At the hybrid DFT (HSE06) level, orthorhombic Tl2PdF3Br [Amm2] shows a density of 6.480 g/cm³, a mean distance to the nearest neighbour of 2.298 Å, a lattice constant a of 3.908 Å, a lattice constant b of 10.06 Å, a lattice constant c of 8.497 Å and a mean distance from Tl to its 6 nearest neighbours of 2.958 Å.
According to DFT (r2SCAN), orthorhombic TaMo2WN4 [Amm2] has a mean distance from Ta to its 6 nearest neighbours of 2.195 Å.
In the lab, LuVO4 (I41/amd) shows a band gap of 3.79 eV (normal-incidence reflectance maximum). At the HSE03 level, zircon LuVO4 shows a calculated smallest direct gap of 4.195 eV.
At the evGW@r2SCAN level, Sr2Hf3O8 [C2/m] (at 3 GPa) shows a calculated band gap of 7.16 eV.
At the DFT (r2SCAN) level, InSb ((001) in-plane biaxial strain of +2%) shows an energy relative to the unstrained cell of 4.900 meV/atom and a mean in-plane stress, positive in tension of 1.119 GPa.
At the HISS level, LaNi2Si [R-3m] shows a mean Fermi velocity of 6.148 10⁵ m/s.
According to DFT (PBEsol), BaSr2Mg2O5 [C2/m] (remark: without LO-TO splitting) has a highest zone-center phonon frequency of 481 cm-1.
At the DFT (r2SCAN) level, tetragonal HfIrRh2 [P4/mmm] shows a phonon-limited resistivity at 300 K of 10.1 μΩ cm.
According to DFT (r2SCAN), Cu2Al2S3Te [C2] (+2.25% biaxial strain in the (100) plane) (remark: without LO-TO splitting) has a highest zone-center phonon frequency of 417 cm-1.
According to MS0, SrMgAgAl2 [Imm2] (remark: doubtful: it includes the strain energy of another functional's geometry) has a formation energy of -0.29 eV/atom.
According to DFT (PBEsol), rhombohedral NaAgGa2O4 [R-3m] (superlattice with 1/1 periodicity) (remark: doubtful: the gap is so narrow that the bands may be inverted) has a mean electron effective mass of 0.30 m_e.
At the MACE-MPA-0 (machine-learned potential) level, rhombohedral BeHgMg2S4 [R3m] shows a formation energy of -0.91 eV/atom.
At the hybrid DFT (HSE06) level, tetragonal CoAlGe [P4/nmm] ((110) in-plane biaxial strain of +2%) shows a calculated band gap of 0.00 eV.
According to rVV10, monoclinic TaGa2F8 [C2/m] (remark: without LO-TO splitting) has a highest zone-center phonon frequency of 675 cm-1.
According to r2SCAN+D3(BJ), WSeS [P-6m2] (2 + 2 superlattice) has a mean lattice thermal conductivity at 300 K of 72.16 W/(m K), a lattice thermal conductivity across the c axis at 300 K of 107.3 W/(m K) and a mean lattice thermal conductivity at 300 K with a single isotope of each element of 88.14 W/(m K).
At the hybrid DFT (HSE06) level, monoclinic Zn7Se2S4Te [Cm] shows a calculated band gap of 1.95 eV.
According to LDA+SOC, LaCd2 [P6/mmm] has a density of states within about 0.2 eV of the Fermi level of 0.680 states/eV per atom and a mean Fermi velocity of 5.010 10⁵ m/s.
At the hybrid DFT (HSE06) level, orthorhombic Mo3Ag [Cmmm] (remark: doubtful: it includes the strain energy of another functional's geometry) shows a formation energy of 0.30 eV/atom.
At the DFT (r2SCAN) level, tetragonal Ti2MoPd [P4/mmm] shows a density of states within about 0.2 eV of the Fermi level of 0.650 states/eV per atom, a mean Fermi velocity of 3.485 10⁵ m/s, a Drude plasma energy (mean over directions) of 4.318 eV, a Drude plasma energy (in the basal plane) of 4.608 eV, a Drude plasma energy (along c) of 3.669 eV and a resistivity times mean free path, ρλ (mean over directions) of 12.23 10⁻¹⁶ Ω m².
At the hybrid DFT (HSE06) level, monoclinic Bi3SbO2Te4 [Cm] (cell parameters taken from Bi3SbO2Se4) shows a calculated band gap of 0.85 eV.
At the PET-OMAD-S (machine-learned potential) level, rhombohedral CdGaSbSe [R3m] shows a bulk modulus of 49 GPa.
At the r2SCAN+SOC level, tetragonal Sc4PdAg3 [P4/mmm] shows a density of states within about 0.2 eV of the Fermi level of 0.719 states/eV per atom.
According to hybrid DFT (HSE06), orthorhombic Rb2LiBi [Cmcm] has a calculated band gap of 0.80 eV.
At the hybrid DFT (HSE06) level, hexagonal Ag2CoSn [P63/mmc] (remark: doubtful: the run may have ended in a false, metastable or unconverged electronic or spin state; without LO-TO splitting) shows a highest zone-center phonon frequency of 214 cm-1.